trigonal HfTiTaN₃ in P-3m1, no. 164, ordered P-3m1 structure with 33% unlike-atom pairs; MACE-MPA-0 (machine-learned potential); energy of formation -1.5 eV per atom
hexagonal WMoTe₄ in P-6m2, no. 187, +1.6% [1-100] uniaxial strain, lateral dimensions fixed; rVV10 (remark: without LO-TO splitting); top optical phonon 270 cm⁻¹
rhombohedral CoSnS₃ in R3c, no. 161, FM; DFT (PBEsol) (remark: doubtful); density of states within about 0.2 eV of the Fermi level 0.327 states/eV per atom; spin polarisation near the Fermi level 7.67 %
orthorhombic W₃Cr₃Ga₂ in Pmm2, no. 25; PET-OMat-S (machine-learned potential); energy of formation 0.1 eV per atom
orthorhombic SnPbZrTiO₆ in Pmm2, no. 25; DFT (PBEsol); theoretical smallest direct gap 2.124 eV
WSe2, sheet; DFT (PBE); mean distance to the nearest neighbour 2.548 Å; height between the outermost atoms 3.359 Å; lattice constant a 3.318 Å; mean distance from the W site to its 6 nearest neighbours 2.548 Å
Sc2O3 in P-3m1; DFT (r2SCAN); volume 11 Å³ per atom [observed: Sc2O3 (Ia-3): volume = 11.80 Å³/atom (diffraction)]
Ga2MnSi in Fm-3m; PET-OMat-S (machine-learned potential) (remark: not the ground state); volume 16 Å³ per atom
trigonal BaAlSiH in P3m1, no. 156; GW (G₀W₀@PBE); theoretical band gap 1.2 eV
rhombohedral nickel(III) fluoride in R-3c, no. 167; DFT (PBE) (remark: doubtful); largest spin moment on one atom 0.814 μB
rutile-type vanadium difluoride, (001) biaxial strain, ε = -1%; HSE03; largest spin moment on one atom 2.730 μB
trigonal InGa₃Se₃S in P3m1, no. 156, (0001) biaxial strain, ε = -1.2%; PBE+D3(BJ); strain normal to the (0001) plane 0.638 %
hexagonal Zn₄InScO₇ in P6₃/mmc, no. 194; DFT (r2SCAN); mean electron mass 0.25 electron masses
α-potassium tetrahydridoborate in F-43m, no. 216, uniaxial strain ε = -1% along [110]; HSE06@PBE; theoretical smallest direct gap 7.660 eV
LiCoF4 in I41/amd; DFT (PBE) (remark: doubtful: the gap is so narrow that the bands may be crossed or inverted); theoretical band gap 0.1 eV
orthorhombic ZnAs (zinc monoarsenide) in Pbca, no. 61, uniaxial strain ε = +2.4% along [010]; hybrid DFT (HSE06) (remark: doubtful: the k-points may have missed a band edge, or a crossing of bands); theoretical band gap 0.9 eV [observed: unstrained ZnAs (Pbca): band gap = 0.9 eV (diffuse reflectance)]